How well do first-principles methods describe VF3 (R-3c)?

### Volume
| source | value | notes |
|---|---|---|
| SevenNet-l3i5 (machine-learned potential) | 13.83 Å³/atom | calculated |
| HSE06+D3 | 12.39 Å³/atom | calculated |
| r²SCAN+U | 12.57 Å³/atom | calculated |
| LDA | 11.01 Å³/atom | calculated |
| PET-OMat-S (machine-learned potential) | 14.14 Å³/atom | calculated |
| r²SCAN+U+rVV10 | 11.91 Å³/atom | calculated |
| PBE | 13.56 Å³/atom | calculated |
| HSE06 | 13.48 Å³/atom | calculated |
| CHGNet 0.3.0 (machine-learned potential) | 13.68 Å³/atom | calculated |
| r2SCAN | 12.53 Å³/atom | calculated |
| r²SCAN+rVV10 | 11.94 Å³/atom | calculated |
| PBEsol | 12.56 Å³/atom | calculated |
| lab | 12.95 Å³/atom | diffraction |

### Density
| source | value | notes |
|---|---|---|
| r2SCAN | 3.58 g/cm³ | calculated |
| HSE06 | 3.32 g/cm³ | calculated |
| PBEsol | 3.567 g/cm³ | calculated |
| r²SCAN+U+rVV10 | 3.76 g/cm³ | calculated |
| r²SCAN+rVV10 | 3.74 g/cm³ | calculated |
| r²SCAN+U | 3.56 g/cm³ | calculated |
| PBE | 3.3 g/cm³ | calculated |
| HSE06+D3 | 3.62 g/cm³ | calculated |
| lab | 3.363 g/cm³ | hexagonal |

### Cohesive energy
| source | value | notes |
|---|---|---|
| r²SCAN+rVV10 | 5.2 eV/atom | calculated |
| r2SCAN | 5.11 eV/atom | calculated |
| PBE | 5.09 eV/atom | calculated |
| lab | 5.09 eV per atom | heats of formation |

### Lattice constant c
| source | value | notes |
|---|---|---|
| PBE | 13.52 Å | calculated |
| PBEsol | 13.41 Å | calculated |
| r2SCAN | 13.53 Å | calculated |
| lab | 13.4 Å | VF3 type |
| lab | 13.438 Å | diffraction |

### Formation energy
| source | value | notes |
|---|---|---|
| HSE06 | -3.38 eV/atom | calculated |
| r2SCAN | -3.283 eV/atom | calculated |
| r²SCAN+U+rVV10 | -3.189 eV/atom | calculated |
| r²SCAN+rVV10 | -3.305 eV/atom | calculated |
| PBEsol | -2.868 eV/atom | calculated |
| PBE | -2.874 eV/atom | calculated |
| HSE06+D3 | -3.271 eV/atom | calculated |
| r²SCAN+U | -3.193 eV/atom | calculated |
| lab | -1263 kJ/mol, or -3.272 eV/atom | formation enthalpy, quoted experimental enthalpy |
| lab | -319 kcal/mol, or -3.46 eV/atom | formation enthalpy, 298 K |

### Lattice constant a
| source | value | notes |
|---|---|---|
| PBE | 5.264 Å | calculated |
| r2SCAN | 5.011 Å | calculated |
| PBEsol | 5.096 Å | calculated |
| lab | 5.17 Å | VF3 type |
| lab | 5.168 Å | diffraction |